{"compound": "hcp lithium (0001) surface", "system": "12.7 Å film", "method": "DFT-PBE", "surface energy [J/m2]": 0.51}
{"compound": "brookite titanium dioxide", "expt.": "volume 10.72 Å³/atom (diffraction)", "method": "rigid-ion Morse (force field)", "volume [Å³/atom]": 10.8}
{"compound": "thallium arsenic selenide (Tl3AsSe3)", "space_group": "R3m, No. 160", "system": "neutral thallium self-interstitial, 28-atom cell", "expt.": "undoped Tl3AsSe3 (R3m): band gap 1.3 eV", "method": "r²SCAN+rVV10", "computed widest gap near the Fermi level [eV]": 0.809, "computed gap between filled and empty levels [eV]": 0.000}
{"compound": "AlBN2", "space_group": "Cm", "system": "(010) surface, 6.7 Å film", "method": "DFT (LDA)", "remark": "doubtful: it includes the strain energy of another functional's geometry", "surface energy [J/m2]": 2.36}
{"compound": "silver bismuth chromium oxide (AgBiCr2O8)", "space_group": "I-4, No. 82", "method": "DFT-PBE", "formation energy [eV/atom]": -1.45}
{"compound": "Ge2SbAsTe5", "space_group": "P3m1, No. 156", "method": "DFT-HSE06", "remark": "doubtful: the step to a band edge, which was taken from another method's bands, may not hold here", "computed widest gap near the Fermi level [eV]": 0.350, "computed gap between filled and empty levels [eV]": 0.350}
{"compound": "2H-gold", "method": "DFT (LDA)", "mean Fermi velocity [10⁵ m/s]": 15.34}
{"compound": "cadmium iron bromide (CdFeBr4)", "space_group": "C2/m, No. 12", "method": "DFT (LDA)", "net magnetic moment [μB/atom]": 0.67}
{"compound": "magnesium cadmium gallium oxide (MgCdGa4O8)", "space_group": "F-43m, No. 216", "system": "neutral gallium vacancy defect, 28-atom cell", "method": "DFT-PBE", "remark": "doubtful", "net spin moment of the cell [μB]": 2.999}
{"compound": "WMoSe4", "system": "Ta substituting for W in a sheet, 1 in 6", "method": "DFT-PBE", "lattice constant a [Å]": 3.330, "lattice constant b [Å]": 5.767, "height between the outermost atoms [Å]": 3.384, "mean distance from the doped site to its 6 nearest neighbours [Å]": 2.585, "change in area per atom [%]": 0.506}
{"compound": "ThSb2", "space_group": "Cmme", "system": "Pb substituting for Sb (5-fold site), under +1.5% of biaxial strain in the (110) plane, 1 in 16", "method": "DFT-r2SCAN", "remark": "doubtful", "substitution energy [eV]": 1.44}
{"compound": "sodium antimonite (NaSbO2)", "space_group": "C2/c, No. 15", "method": "MACE-MPA-0 (machine-learned potential)", "formation energy [eV/atom]": -1.65}
{"compound": "rock-salt barium sulfide", "space_group": "Fm-3m, No. 225", "expt.": "electronic permittivity 4.5 (rock-salt), refractive index 2.155 (at 589 nm)", "method": "DFT-PBEsol", "mean electronic relative permittivity": 4.997, "long-wavelength refractive index (mean over directions)": 2.236, "birefringence (extraordinary less ordinary index)": 0.000}
{"compound": "ilmenite cadmium metastannate (0001) surface", "space_group": "R-3, No. 148", "system": "9.9 Å film", "method": "DFT (LDA)", "mean distance to the nearest neighbour [Å]": 2.065, "distance between the film's outermost nuclei [Å]": 7.831, "shortest distance between two atoms [Å]": 2.022}
{"compound": "SnSSe", "space_group": "C2, No. 5", "system": "antimony-on-selenium substitution (site 2 of 2), 1 in 8", "method": "PW91", "remark": "doubtful: it includes the strain energy of another functional's geometry", "substitution energy [eV]": 1.58}
{"compound": "alumina (Al2O3)", "space_group": "R3m, No. 160", "system": "chlorine-on-oxygen substitution (site 2 of 3), 1 in 21", "method": "r²SCAN+rVV10", "remark": "doubtful: it includes the strain energy of another functional's geometry", "substitution energy [eV]": 7.46}